Simulation summary

Task: estimate the PET-OMat-S (machine-learned potential) result for cubic CoF7Li4 in F-43m (remark: doubtful: the cell is unstable against strain in DFT).
Answer: Hill-averaged shear modulus G_H 21.00 GPa, Hill-averaged Young's modulus 55.28 GPa, elastic stiffness constant C11 66.93 GPa, elastic stiffness constant C12 41.85 GPa and elastic stiffness constant C44 29.65 GPa

Experimentally, InP (F-43m) has a shear modulus of 34.3 GPa (isotropic average of measured elastic constants), a Young's modulus of 89 GPa, a Poisson's ratio of 0.36 and a microindentation hardness of 4.1 GPa.
Q: What does r2SCAN meta-GGA give for wurtzite indium phosphide in P63mc?
A: The Hill-averaged shear modulus G_H is 34.30 GPa, the Hill-averaged Young's modulus is 88.13 GPa, the energy relative to zinc blende is 5.45 meV per atom, the Poisson's ratio (Hill) is 0.285 and the Vickers hardness (empirical model) is 5.179 GPa.

Q: What does DFT-LDA give for zinc-blende GeSi in F-43m?
A: The Hill-averaged shear modulus G_H is 57.57 GPa, the Hill-averaged Young's modulus is 140.7 GPa, the elastic stiffness constant C11 is 141.3 GPa, the elastic stiffness constant C12 is 55.81 GPa and the elastic stiffness constant C44 is 70.29 GPa.

Q: What does MACE-MPA-0 (machine-learned potential) give for RuCd2Al in Pm?
A: The Hill-averaged shear modulus G_H is 26.71 GPa, the Hill-averaged Young's modulus is 69.08 GPa, the Poisson's ratio (Hill) is 0.293, the longitudinal wave velocity of the polycrystalline aggregate is 3.523 km/s, the transverse wave speed c_T in a polycrystalline solid is 1.906 km/s and the Θ_D (elastic) is 233.6 K.

Q: What does MACE-MPA-0+D3(BJ) (machine-learned potential) give for orthorhombic CdHg2Te4Zn in Pmm2?
A: The Hill-averaged shear modulus G_H is 13.69 GPa, the Hill-averaged Young's modulus is 37.08 GPa, the Poisson's ratio (Hill) is 0.354, the longitudinal wave velocity of the polycrystalline aggregate is 2.994 km/s, the transverse wave speed c_T in a polycrystalline solid is 1.423 km/s and the Θ_D (elastic) is 147.9 K.

Task: estimate the SevenNet-l3i5 (machine-learned potential) result for orthorhombic HfO8SiTi2 in Pmmm.
Answer: Hill-averaged shear modulus G_H 101.4 GPa, Hill-averaged Young's modulus 264.8 GPa, Poisson's ratio (Hill) 0.306, longitudinal wave velocity of the polycrystalline aggregate 8.063 km/s, transverse wave speed c_T in a polycrystalline solid 4.264 km/s and Θ_D (elastic) 644.4 K

Q: What does PET-OMat-S (machine-learned potential) give for tetragonal Al4CoNiRh2 in P4/mmm?
A: The Hill-averaged shear modulus G_H is 58.08 GPa, the Hill-averaged Young's modulus is 156.8 GPa, the elastic stiffness constant C11 is 196.8 GPa, the elastic stiffness constant C12 is 171.7 GPa, the elastic stiffness constant C13 is 151.4 GPa and the elastic stiffness constant C33 is 229.2 GPa.

In experiments on unstrained TlMnF3 (cubic perovskite, Pm-3m), the ordered moment is 4.9 μB (for Mn, 4.2 K, neutron diffraction).
Task: estimate the r2SCAN meta-GGA result for TlMnF3 in Pm-3m (on the lattice of KMnF3).
Answer: Hill-averaged shear modulus G_H 32.33 GPa, Hill-averaged Young's modulus 86.86 GPa, elastic stiffness constant C11 151.5 GPa, elastic stiffness constant C12 62.69 GPa, elastic stiffness constant C44 26.09 GPa and maximum spin magnetic moment on a single atom 4.618 μ_B

Q: What does DFT (PBE) give for tetragonal SSeZn2 in P-4m2?
A: The Hill-averaged shear modulus G_H is 30.02 GPa, the Hill-averaged Young's modulus is 77.82 GPa and the E − E(P3m1) is -5.93 meV per atom.

Q: What does PET-MAD-S 1.6 (machine-learned potential) give for orthorhombic AsGa3PSb in Imm2?
A: The Hill-averaged shear modulus G_H is 39.78 GPa, the Hill-averaged Young's modulus is 98.31 GPa, the Poisson's ratio (Hill) is 0.236, the Vickers hardness (empirical model) is 6.008 GPa, the longitudinal wave velocity of the polycrystalline aggregate is 4.759 km/s and the transverse wave speed c_T in a polycrystalline solid is 2.799 km/s.

Q: What does Stillinger-Weber (force field) give for cubic Cd4SeTe3 in P-43m?
A: The Hill-averaged shear modulus G_H is 22.01 GPa, the Hill-averaged Young's modulus is 56.79 GPa, the elastic stiffness constant C11 is 68.23 GPa, the elastic stiffness constant C12 is 33.50 GPa, the elastic stiffness constant C44 is 25.79 GPa and the Poisson's ratio (Hill) is 0.290.

Task: estimate the EAM (force field) result for rhombohedral Au4Fe in R-3m.
Answer: Hill-averaged shear modulus G_H 35.27 GPa, Hill-averaged Young's modulus 98.75 GPa, elastic stiffness constant C11 238.1 GPa, elastic stiffness constant C12 148.1 GPa, elastic stiffness constant C13 124.8 GPa and elastic stiffness constant C33 216.4 GPa

Task: estimate the PET-OMat-S (machine-learned potential) result for tetragonal Mg6N2PSb in P4/mmm.
Answer: Hill-averaged shear modulus G_H 58.08 GPa, Hill-averaged Young's modulus 141.3 GPa, elastic stiffness constant C11 146.1 GPa, elastic stiffness constant C12 54.79 GPa, elastic stiffness constant C13 49.66 GPa and elastic stiffness constant C33 148.0 GPa

Task: estimate the PET-MAD-S 1.6 (machine-learned potential) result for monoclinic F3In4N3 in C2.
Answer: Hill-averaged shear modulus G_H 50.22 GPa and Hill-averaged Young's modulus 133.4 GPa

Task: estimate the PET-OMat-S (machine-learned potential) result for HfTaNbVO8 in Cmm2.
Answer: Hill-averaged shear modulus G_H 84.71 GPa, Hill-averaged Young's modulus 222.1 GPa, Poisson's ratio (Hill) 0.311, longitudinal wave velocity of the polycrystalline aggregate 6.571 km/s, transverse wave speed c_T in a polycrystalline solid 3.442 km/s and Θ_D (elastic) 497.7 K

Task: estimate the MACE-MPA-0 (machine-learned potential) result for cubic Cd2Pt in Fm-3m.
Answer: Hill-averaged shear modulus G_H 14.23 GPa, Hill-averaged Young's modulus 40.20 GPa, elastic stiffness constant C11 92.26 GPa, elastic stiffness constant C12 68.79 GPa, elastic stiffness constant C44 16.18 GPa and Poisson's ratio (Hill) 0.413